DFT results

- Pt2Co2SiGe in P4mm, Ga substituting for Si, 1 in 4: DFT (r2SCAN) DOS near EF (about ±0.4 eV) 0.511 states/eV per atom, DOS spin polarization near EF -58.82 %, net spin magnetic moment per cell 7.849 μB, largest local spin magnetic moment μ_spin 1.493 μB
- TiCo in P4/mmm, tetragonal: DFT (r2SCAN) unit-cell edge length a 2.987 angstrom, lattice parameter c 2.990 angstrom, density ρ 6.647 g/cm3, average nearest-neighbor distance 2.588 angstrom, Co–neighbour distance averaged over the 12 closest atoms 2.721 angstrom
- SrSe in P6_3/mmc, hexagonal: MACE-MPA-0 (machine-learned potential) mean atomic volume 32 Å^3/atom [lab value: SrSe (Fm-3m): volume 30.23 Å³/atom (diffraction)]
- KBiS2 in P-3m1, trigonal: DD-RSH-CAM calculated largest gap near EF 2.113 eV, calculated HOMO-LUMO gap 2.113 eV [lab value: KBiS2 (R-3m): band gap 1.55 eV (powder, diffuse reflectance)]
- MoCo3Ni4 in I4/mmm, (100) surface, 3.5 Å film: SevenNet-l3i5 (machine-learned potential) specific surface energy 2.1 J/m^2
- Mg6Ga2N in Fm-3m, cubic: DFT (PBEsol) DOS near EF (about ±0.2 eV) 0.438 states/eV per atom
- Y3AlInN5 in Imm2: rev-vdW-DF2 (remark: doubtful: it includes the strain energy of another functional's geometry) enthalpy of mixing ΔH_mix from the Immm end members Y3In2N5 and Y3Al2N5 2.568 meV per atom
- Co4Ni3 in Immm, orthorhombic, (110) face, slab thickness = 4.0 Å: DFT (r2SCAN) DOS near EF (about ±0.2 eV) 0.946 states/eV per atom, DOS spin polarization near EF -71.05 %, largest local spin magnetic moment μ_spin 2.079 μB